Simulation summary

compound & space group & case & method & remark & result & expt. \\
\hline
okayamalite (Ca₂B₂SiO₇) & - & +2% uniaxial strain along [100], other dimensions held & HSE06 & - & computed band gap 7.5 eV & - \\
Nb₃W₅ & Im3̄m & -3.6% biaxial strain in the (001) plane & PBEsol & - & volume 16 Å³/atom & - \\
C₃₂H₂₂Br₂O₂ & P1̄ & - & vdW-DF-cx & - & computed smallest direct gap 2.601 eV & - \\
silver gallium sulfide & R3̄m & - & HSE06 & - & lattice constant a 3.605 Å; lattice constant c 21.95 Å; density 4.874 g/cm³; mean distance to the nearest neighbour 2.384 Å; shortest distance from S to its first shell of neighbours 2.361 Å; longest distance from S to its first shell of neighbours 2.452 Å & AgGaS2 (chalcopyrite, I-42d): density = 4.7 g/cm³ (298 K) \\
B5PAs3Sb & R3m & +0.5% biaxial strain in the (0001) plane & r²SCAN & - & mean electron mass 0.31 m_e & - \\
Mn₃As & P6₃22 & - & PBEsol+SOC & not the ground state & density of states within about 0.2 eV of the Fermi level 0.978 states/eV per atom; largest spin moment on one atom 1.875 μB; largest orbital moment on one atom, in size 0.010 μB & - \\
ZrAu₃ & Pmmn & - & SevenNet-0 (machine-learned potential) & - & bulk modulus 133 GPa & - \\
ScPtAg₂ & P4/mmm & - & AM05 & doubtful: it includes the strain energy of another functional's geometry & energy of formation -0.4 eV/atom & - \\
MnIrP & P-62m & - & r²SCAN & - & density of states within about 0.2 eV of the Fermi level 0.538 states/eV per atom; spin polarisation near the Fermi level -14.42 %; shear modulus (Hill average) 42.92 GPa; Young's modulus (Hill average) 118.6 GPa; elastic constant C11 314.1 GPa; elastic constant C12 169.4 GPa & - \\
Sr6TaO8 & Fm-3m & -3% biaxial strain in the (001) plane, other dimensions held & r²SCAN & - & mean distance to the nearest neighbour 2.268 Å; shortest distance from O to its first shell of neighbours 2.020 Å; longest distance from O to its first shell of neighbours 2.550 Å & - \\
LuHI₂ & P6₃/mmc & - & HSE06+D3 & doubtful: the cell may not be fully relaxed & lattice constant c 15.77 Å; density 6.826 g/cm³ & - \\
Ti2CGe MAX phase & P63/mmc & - & r²SCAN & - & lattice constant a 3.089 Å; lattice constant c 12.89 Å; density 5.621 g/cm³; mean distance to the nearest neighbour 2.277 Å & a = 3.07, c = 12.93 Å (MAX phase), density = 5.68 g/cm³ (theoretical density from lattice parameters) \\
CoNi₆Sb & P4/mmm & +1% biaxial strain in the (110) plane & r²SCAN & - & volume 12 Å³/atom & - \\
SrMg₅P₄ & P3̄m1 & +0.75% shear strain between [11-20] and [0001] & HSE03 & - & computed band gap 1.7 eV & - \\
Al₄SiO₈ & C2/m & - & PBEsol & - & computed band gap 4.6 eV & Al4SiO8 (mullite, Pbam): band gap = 7.7 eV (single crystal, 2:1-mullite) \\
Ca₈Co & Fm3̄m & +1.5% uniaxial strain along [110] & r²SCAN & doubtful & density of states within about 0.2 eV of the Fermi level 0.757 states/eV per atom & - \\
TlNiAlF₆ & P312 & +3.6% biaxial strain in the (0001) plane, other dimensions held & MACE-MPA-0 (machine-learned potential) & - & energy relative to the unstrained cell 15.76 meV/atom; mean in-plane stress, positive in tension 4.072 GPa & - \\
ZrP2O6H2 & P-3m1 & -0.8% biaxial strain in the (0001) plane & r2SCANh & - & computed smallest direct gap 6.019 eV & - \\
ordered MoSSe₀.₅Te₀.₅ & - & 2D sheet, +2.4% biaxial strain in its plane & MGGAC & - & hole mass (harmonic mean over directions) 2.349 m_e & - \\
FeNb₂S₆ & Cm & +1.6% uniaxial strain along [010] & HSE06+D3 & - & computed smallest direct gap 1.896 eV; energy relative to the unstrained cell 1.919 meV/atom; uniaxial stress, positive in tension 2.235 GPa & - \\
Mg6Te5Se & C2/m & - & PBEsol & - & computed band gap 0.5 eV & - \\
cesium lead bromide & Cmcm & +1% uniaxial strain along [100] & PBEsol & - & energy relative to the unstrained cell 0.230 meV/atom; uniaxial stress, positive in tension 0.204 GPa & - \\
K₂HgSiSe₄ & I4̄2m & - & PBEsol & - & elastic constant C13 10.05 GPa; elastic constant C33 71.65 GPa; elastic constant C44 7.26 GPa; Poisson's ratio (Hill average) 0.296; longitudinal speed of sound in a polycrystal 2.831 km/s; transverse speed of sound in a polycrystal 1.524 km/s & - \\
Sr2FeO3Cl & P4/nmm & - & r2SCAN+D3(BJ) & - & density of states within about 0.4 eV of the Fermi level 0.114 states/eV per atom; spin polarisation near the Fermi level -50.76 %; largest spin moment on one atom 3.998 μB & ordered moment = 3.929 μB (for Fe, 4 K, neutron powder diffraction) \\
WFePt₆ & P4/mmm & - & r²SCAN & - & density of states within about 0.4 eV of the Fermi level 0.743 states/eV per atom; largest spin moment on one atom 3.474 μB & - \\
Nb₃Ru & Pm3̄n & -1% uniaxial strain along [111] & SG4 & - & computed band gap 0.0 eV & - \\
Mo₃InO₉ & P6mm & +3.6% uniaxial strain along [0001] & HSE06 & - & largest spin moment on one atom 0.357 μB & - \\
ordered Ni₃In₀.₅Al₀.₂₅Ga₀.₂₅ & I4/mmm & - & PBEsol & - & lattice constant a 5.121 Å; lattice constant c 14.30 Å; density 9.127 g/cm³; mean distance to the nearest neighbour 2.492 Å; shortest distance from Ga to its first shell of neighbours 2.470 Å; longest distance from Ga to its first shell of neighbours 2.561 Å & - \\
Mn₃Cu₂Ag₃ & Immm & - & PBEsol & - & density of states within about 0.2 eV of the Fermi level 0.705 states/eV per atom; spin polarisation near the Fermi level -60.31 %; largest spin moment on one atom 3.746 μB & - \\
Ag4Au4Al & Cm & +2% biaxial strain in the (001) plane & r²SCAN & - & density of states within about 0.2 eV of the Fermi level 0.280 states/eV per atom; energy relative to the unstrained cell 3.635 meV/atom; mean in-plane stress, positive in tension 1.487 GPa & - \\
GdCr₄C₄ & I4/m & - & vdW-DF2 & doubtful & net moment 0.7 μB/atom & - \\
TiNBr & R-3m & -0.75% biaxial strain in the (0001) plane & r2SCAN+rVV10 & - & hole mass (harmonic mean over directions) 0.997 m_e & - \\